| Formula | Symmetry | Case | measured | Theory | Result |
|---|---|---|---|---|---|
| MgCu2 | #139 | uniaxial strain ∥ [100]: +3% | - | PET-MAD-S 1.6 (machine-learned potential) | E_strain 0.595 meV/atom; σ (uniaxial, tension positive) 0.500 GPa |
| Sr2N | #166 | - | - | r2SCAN meta-GGA | atomic volume 29.9 Å^3/atom |
| InGaAl2O6 | #146 | uniaxial strain ∥ [0001]: -1.2% | - | GGA-PBEsol | atomic volume 9.6 Å^3/atom |
| WSTe | Pm | -3% uniaxial strain along [010] | - | r2SCAN meta-GGA | density of states within about 0.4 eV of the Fermi energy 0.262 states/eV per atom |
| Zr2MoWSi8 | #21 | - | - | MACE-MPA-0 (machine-learned potential) | lowest zone-center optical phonon frequency (negative if imaginary) 77.85 cm⁻¹ |
| PdPtTe2 | #160 | - | - | rev-vdW-DF2 | atomic volume 23.1 Å^3/atom |
| TaV3O8 | #65 | - | - | GGA-PBE | atomic volume 10.5 Å^3/atom |
| Sb | #221 | - | a = 3.16 Å (diffraction); Sb (rhombic): density = 6.62 g/cm³ | PBE+D3(BJ) | mass density 7.018 g/cm³; average nearest-neighbour interatomic distance 3.066 angstrom; lattice parameter a 3.066 angstrom; minimum pair distance r_min around Sb sites 3.066 angstrom |